cubic antiperovskite K3OI
functional: SevenNet-0 (machine-learned potential)
average volume per atom: 30.8 A^3/atom
measured: volume = 29.49 Å³/atom (diffraction)

Sc3TaO [Pm-3m]
functional: LDA
B_0: 127 GPa

TiN [P-62m]
functional: PBEsol
remark: without LO-TO splitting
highest phonon wavenumber at q = 0 (without LO–TO splitting): 709 cm^-1

CsKLi2Te2 [P4mm]
functional: PET-OMat-S (machine-learned potential)
average volume per atom: 34.0 A^3/atom

LaRhGe [P-6m2]
functional: HSE06
average volume per atom: 22.1 A^3/atom

Ca2BiIO6 [R3]
functional: HSE06
calculated density: 5.331 g/cm3
average nearest-neighbor distance ⟨d_NN⟩: 2.055 Å
a: 5.768 Å
length of lattice vector c: 16.61 Å
average of the 3 shortest interatomic distances from the Bi site: 2.103 Å

TiV2CN2 [Cm]
functional: PBEsol
enthalpy of formation: -1.02 eV/atom

Sn2O3 [R-3], +1.2% biaxial strain in the (0001) plane
functional: rVV10
remark: without LO-TO splitting
highest phonon wavenumber at q = 0 (without LO–TO splitting): 575 cm^-1